Simulation summary

1. cadmium indium selenide CdIn₂Se₄ (space group I4̄2m), (001) biaxial strain, ε = +2.4%: GGA-PBEsol a-axis lattice constant 5.910 Å, unit-cell edge length c 11.44 Å, crystal density 5.466 g/cc, mean NN distance 2.626 Å, shortest bond length from In to its first coordination sphere 2.622 Å, largest In–ligand distance in the first coordination shell 2.622 Å [experiment: unstrained CdIn2Se4 (tetragonal pseudocubic, P-42m): density 5.54 g/cm³]
2. hafnium titanium nitride Hf₃Ti₂N₅ (space group R3̄m): GGA-PBEsol a-axis lattice constant 3.107 Å, unit-cell edge length c 37.86 Å, crystal density 11.04 g/cc, mean NN distance 2.184 Å, shortest bond length from N to its first coordination sphere 2.132 Å, largest N–ligand distance in the first coordination shell 2.234 Å
3. cubic perovskite BaMoO3 (space group Pm-3m): GGA-PBEsol a-axis lattice constant 4.011 Å, crystal density 7.236 g/cc, mean NN distance 2.172 Å, shortest bond length from Ba to its first coordination sphere 2.836 Å, largest Ba–ligand distance in the first coordination shell 2.836 Å [experiment: a = 4.04 Å (cubic perovskite), density 7.08 g/cm³ (cubic perovskite, theoretical density)]
4. aluminum indium gallium oxide AlInGa₂O₆ (space group P3̄m1), (0001) biaxial strain, ε = -0.5%: GGA-PBEsol a-axis lattice constant 3.195 Å, unit-cell edge length c 12.02 Å, crystal density 5.893 g/cc, mean NN distance 1.958 Å, shortest bond length from Ga to its first coordination sphere 1.845 Å, largest Ga–ligand distance in the first coordination shell 2.000 Å
5. F₅OSn₂ (space group C2/m): GGA-PBEsol a-axis lattice constant 9.214 Å, lattice constant b 6.705 Å, unit-cell edge length c 8.331 Å, crystal density 5.027 g/cc, mean NN distance 2.018 Å, β (conventional cell) 116.6 degrees [experiment: a = 9.16, b = 6.643, c = 8.339 Å (293 K, diffraction structure refinement, on the paper's own axes)]
6. F₂GeO₄V₂ (space group Pnma), (100) biaxial strain, ε = +2%: r²SCAN a-axis lattice constant 9.170 Å, lattice constant b 9.041 Å, unit-cell edge length c 5.022 Å, crystal density 4.411 g/cc, mean NN distance 1.838 Å, shortest bond length from V to its first coordination sphere 1.926 Å [experiment: F2GeO4V2 (Pnma): a = 9.336, b = 8.898, c = 4.912 Å (diffraction, on the paper's own axes)]
7. copper indium tin oxide CuIn₂SnO₆ (space group P6̄m2): r²SCAN a-axis lattice constant 3.541 Å, unit-cell edge length c 11.56 Å, crystal density 6.719 g/cc, mean NN distance 2.012 Å, shortest bond length from Cu to its first coordination sphere 1.924 Å, largest Cu–ligand distance in the first coordination shell 2.044 Å
8. Sc₂GaAl intermetallic (space group Cmmm): GGA-PBE a-axis lattice constant 6.271 Å, lattice constant b 7.765 Å, unit-cell edge length c 3.145 Å, crystal density 4.048 g/cc, mean NN distance 2.949 Å, shortest bond length from Ga to its first coordination sphere 2.949 Å